- Ta₃W₂Nb (space group Cmmm, #65): r2SCAN calculated band-gap energy 0.00 eV
- ScSb₃Se₄Te₂ (space group Cm, #8): r²SCAN+D3(BJ) calculated band-gap energy 0.66 eV
- Ru6CoAu (space group Pm-3): LDA calculated band-gap energy 0.00 eV
- Ca₅PdAg₄ (space group P4/mmm, #123): HSE06 calculated band-gap energy 0.00 eV
- MgCd₄Se₅ (space group I4̄, #82): evGW0@r²SCAN calculated band-gap energy 2.15 eV
- spinel ZnGa2O4 (space group Fd-3m), -0.8% uniaxial strain along [001]: LDA calculated band-gap energy 2.59 eV
- CaClI (space group C2/m, #12): r²SCAN+rVV10 calculated band-gap energy 4.56 eV
- MgY2S3 (space group P-3m1): HSE06 calculated band-gap energy 0.00 eV
- MnNi₇ (space group I4/mmm, #139), keeping the MnFe₇ lattice: r2SCAN calculated band-gap energy 0.00 eV
- BScN2 (space group P-3m1): r²SCANh calculated band-gap energy 1.06 eV
- Fe₂Pd₂Ni₅ (space group C2/m, #12), (010) biaxial strain, ε = -1.5%: HSE06 calculated band-gap energy 0.00 eV
- La2RuScSe6 (space group Fm-3m), at 1 GPa: PBEsol calculated band-gap energy 0.00 eV
- CsInBiH (space group P3m1, #156): r²SCAN+rVV10 (remark: doubtful) calculated band-gap energy 0.23 eV
- V₂S₃Se (space group P3m1, #156), keeping the Cr₂S₃Se lattice: r²SCAN+rVV10 calculated band-gap energy 0.00 eV
- HfTa2Co3Zn6 (space group Cmm2), on the lattice of HfTa2Rh3Zn6: PBEsol calculated band-gap energy 0.00 eV
- Al₂SSe₂ (space group Cc, #9), -0.5% uniaxial strain parallel to [001]: HSE06 calculated band-gap energy 3.72 eV
- HfMoZr₂Si₄ (space group Pmmm, #47), keeping the HfMoW₂Si₄ lattice: HSE06 calculated band-gap energy 0.00 eV
- carbon dioxide (CO₂) (space group P4₂/mnm, #136): r²SCAN+rVV10 calculated band-gap energy 7.19 eV
- scandium digermanide (ScGe₂) (space group Cmcm, #63): HSE06 calculated band-gap energy 0.00 eV; vs measured: band gap 0 eV (a metal, no gap)
- KTlIn₂ICl₃ (space group Pm, #6): HSE06 calculated band-gap energy 2.71 eV
- Ba₂HfO₄ (space group I4/mmm, #139), pressure: 15 GPa: HSE06 (remark: doubtful: two programs disagree under PBEsol) calculated band-gap energy 4.78 eV
- MnRhCoAl (space group F4̄3m, #216): TM calculated band-gap energy 0.00 eV
- Mg₂Cd₃ZnS₆ (space group P2/m, #10): HSE06@PBE calculated band-gap energy 1.14 eV
- C9H9ClN2O2 (space group P-1), +2.4% biaxial strain in the (001) plane: r²SCAN+D3(BJ) calculated band-gap energy 2.62 eV